Simulation summary

r2SCAN+U predicts that orthorhombic CaTi2O4 in Pnma, orthorhombic has a volume per atom of 11.1 Å^3/atom. As measured, CaTi2O4 (Cmcm) has a volume of 10.87 Å³/atom (diffraction). r²SCAN gives CaPdGa2Ge in Imm2 a plasma frequency of 4.89 eV, an RMS Fermi velocity of 7.71 ×10⁵ m/s, a figure of merit ρ0λ of 16.7 ×10⁻¹⁶ Ω m², a minimum unscreened plasma frequency of 4.68 eV, a largest intraband plasma frequency of 5.12 eV and a resistivity × MFP along the best axis of 16.1 ×10⁻¹⁶ Ω m². r²SCAN gives cubic CaLaGa2 in Fm-3m, cubic a minimum Ca–Ga interatomic distance of 3.22 Å and a minimum La–Ga interatomic distance of 3.22 Å. r2SCAN+rVV10 gives monoclinic C4H4N4Cl2 in P21/c, monoclinic a Pugh ratio (K/G) of 2.31, a longitudinal speed of sound of 3.64 km s⁻¹, a transverse sound velocity of 1.90 km s⁻¹, an average elastic wave velocity vm of 2.13 km s⁻¹, a Debye temperature of 282 K and a κL,min of 0.82 W/(m K). r²SCAN gives cubic Y4RuGa12 in Im-3m, cubic a volume per atom of 18.5 Å^3/atom. r2SCAN+rVV10 shifted to the HSE06 gap predicts that rhombohedral ordered Sr2NI0.5Cl0.5 in R-3m, rhombohedral has a long-wavelength refractive index of 2.15, an electronic contribution to the dielectric constant of 4.60, a n at 589 nm of 2.27, a long-wavelength birefringence of 0.034, a Δn(589 nm) of 0.040 and a νd of 11. r²SCAN predicts that orthorhombic YScZn4 in Immm, orthorhombic has an Y 4d orbital occupancy per atom of 2.8, an occupied Y 4d band center relative to the Fermi level of -1.98 eV, a Sc 3d orbital occupancy per atom of 2.1, an occupied Sc 3d band center relative to the Fermi level of -1.51 eV, a Zn 3d orbital occupancy per atom of 9.9 and an occupied Zn 3d band center relative to the Fermi level of -7.26 eV. r²SCAN predicts that trigonal ZnRhTeO6 in P-31c, trigonal has a volume magnetization μ0M of 0.12 T and a degree of spin polarisation at the Fermi energy of -100 %. r²SCAN gives tetragonal Ti2Pt2Au in P4/mbm, tetragonal a plasma frequency of 3.63 eV, an RMS Fermi velocity of 3.46 ×10⁵ m/s, a figure of merit ρ0λ of 14.4 ×10⁻¹⁶ Ω m², a minimum unscreened plasma frequency of 3.37 eV, a largest intraband plasma frequency of 4.09 eV and a resistivity × MFP along the best axis of 10.6 ×10⁻¹⁶ Ω m². r²SCAN predicts that Ba2Pd6InAl in C2/m has a resistivity–mean free path product along the worst axis of 32.8 ×10⁻¹⁶ Ω m². r²SCAN predicts that Sc5PS5 in C2/m has a Re εr at 633 nm wavelength of 3.8 and an imaginary part of the dielectric function at 633 nm of 1.4. r2SCAN+rVV10 shifted to the HSE06 gap predicts that C14H24Si2 in C2/m has a direct optical absorption onset E_onset at 1 μm⁻¹ of 5.68 eV, a calculated absorption edge offset above Eg of 0.05 eV, a direct optical absorption onset E_onset at 10 μm⁻¹ of 5.73 eV, an α_direct at λ = 589 nm of 0.00 per μm and a maximum theoretical PV efficiency for a 0.5-micrometer-thick absorber (direct absorption only) of 0.0 %. r2SCAN+rVV10 predicts that monoclinic Tl2TcBr4Cl2 in C2/m, monoclinic has a ⟨μ_spin(Tc)⟩ including induced moments of 3 μB. r2SCAN+U+rVV10 gives cubic K4MnCl6 in Im-3m, cubic an average Bader volume per K atom of 21.7 Å³, an average Bader volume per Mn atom of 11.3 Å³ and an average Bader volume per Cl atom of 34.6 Å³. r²SCAN gives trigonal VMnFe in P3m1, trigonal a single-crystal elastic constant C11 of 222 GPa, a single-crystal elastic constant C12 of 70.8 GPa, a single-crystal elastic constant C13 of 58.2 GPa, a single-crystal elastic constant C33 of 232 GPa, a single-crystal elastic constant C44 of 69.9 GPa and a single-crystal elastic constant C14 of 8.3 GPa. r2SCAN+rVV10 gives monoclinic C8H7FO3 in C2, monoclinic a ΔEf of -0.46 eV per atom.